{"compound": "trigonal Rb3InV2O8", "space_group": "P-3m1", "method": "r²SCAN", "ΔH_f [eV atom⁻¹]": -2.40}
{"compound": "rhombohedral NaLuS2", "space_group": "R-3m", "method": "r²SCAN+rVV10", "cell volume per atom [Å³/atom]": 21.3, "measured": "volume 21.69 Å³/atom (300 K, diffraction)"}
{"compound": "hexagonal RbKO", "space_group": "P-62m", "method": "HSE06", "calculated band gap [eV]": 3.29}
{"compound": "γ-Na2Ti3Cl8", "method": "r²SCAN+rVV10", "mass density [g/cm^3]": 2.83}
{"compound": "orthorhombic UGe2", "space_group": "Cmcm", "system": "without spin polarization", "method": "r²SCAN", "mass density [g/cm^3]": 10.49, "cohesive energy E_c [eV atom⁻¹]": 4.52, "D(E_F) [per eV per atom]": 1.791}
{"compound": "orthorhombic FeSbO4", "space_group": "Cmmm", "method": "r²SCAN+rVV10", "magnetic moment [μB per atom]": 0.00}
{"compound": "hexagonal Ba2ZnGe3", "space_group": "P6/mmm", "method": "r²SCAN", "mass density [g/cm^3]": 5.63, "D(E_F) [per eV per atom]": 0.36}
{"compound": "thiospinel MgCr2S4", "method": "r²SCAN+rVV10", "magnetic moment [μB per atom]": 0.86}